Computed values

At the PBEsol+D3(BJ) level, a neutral P-on-Al antisite in In2AlP3 in C2221 (24-atom cell) shows a calculated widest gap near the Fermi level of 0.322 eV and a calculated gap between filled and empty levels of 0.000 eV.
At the r2SCAN50 level, Re substituting for Hf in 1T-HfS2 in P-3m1 (1 in 9) shows a calculated widest gap near the Fermi level of 4.072 eV, a calculated gap between filled and empty levels of 4.072 eV, a net spin moment of the cell of 3 μB and a largest spin moment on one atom of 2.239 μB. Experimentally, undoped HfS2 (P-3m1) has a band gap of 1.96 eV (indirect).
According to HSE06, orthorhombic FeAs2O in Pmc21 has a calculated widest gap near the Fermi level of 1.536 eV, a calculated gap between filled and empty levels of 1.536 eV and a largest spin moment on one atom of 3.513 μB.
According to LDA, the point defect Pb_Ga in orthorhombic GaSBr in Pmn21 (1 in 8) has a calculated widest gap near the Fermi level of 1.673 eV and a calculated gap between filled and empty levels of 0.000 eV.
According to r2SCAN, Si substituting for P in a sheet of YPSe4 (1 in 6) has a calculated widest gap near the Fermi level of 1.851 eV and a calculated gap between filled and empty levels of 0.000 eV.
According to HSE06, the point defect P_Ge (site 1 of 3) in monoclinic SnGe3Si10 in Cm (1 in 6) has a calculated widest gap near the Fermi level of 0.621 eV and a calculated gap between filled and empty levels of 0.000 eV.
According to mBEEF, ilmenite-type ZnSnO3 in R-3 has a calculated widest gap near the Fermi level of 2.244 eV and a calculated gap between filled and empty levels of 2.244 eV. In the lab, it shows a band gap of 3.7 eV (powder, optical absorption).
According to HSE06, Ag substituting for Mg in wolframite-type MgMoO4 in P2/c (1 in 4) has a calculated widest gap near the Fermi level of 1.270 eV, a calculated gap between filled and empty levels of 1.040 eV, a net spin moment of the cell of 1 μB and a largest spin moment on one atom of 0.536 μB. Experimentally, MgMoO4 (C2/m) has an optical gap of 4.97 eV (the energy at which the edge's Urbach tails converge, from 100 to 500 K, by optical absorption, on a single crystal).
At the GLLB-SC level, chalcopyrite-type ZnSnP2 shows a calculated widest gap near the Fermi level of 1.645 eV and a calculated gap between filled and empty levels of 1.645 eV. As measured, it has a band gap of 1.45 eV (chalcopyrite, 300 K, direct, undoped).
According to N12, Co substituting for Ag in AgBC4N4 in P-43m (1 in 4) (remark: doubtful: the run may have ended in a false, metastable or unconverged electronic or spin state) has a calculated widest gap near the Fermi level of 1.852 eV and a calculated gap between filled and empty levels of 0.000 eV.
At the MS-B86bl level, cubic Sr2AlNbO6 in Fm-3m shows a calculated widest gap near the Fermi level of 3.284 eV and a calculated gap between filled and empty levels of 3.284 eV.
According to HSE06, the point defect H_O (site 1 of 3) in orthorhombic Mg3V2O8 in Cmce (1 in 16) (remark: doubtful) has a calculated widest gap near the Fermi level of 2.579 eV. Experiment gives undoped Mg3V2O8 (Cmce) an optical gap of 3.85 eV (fundamental absorption boundary, optical absorption).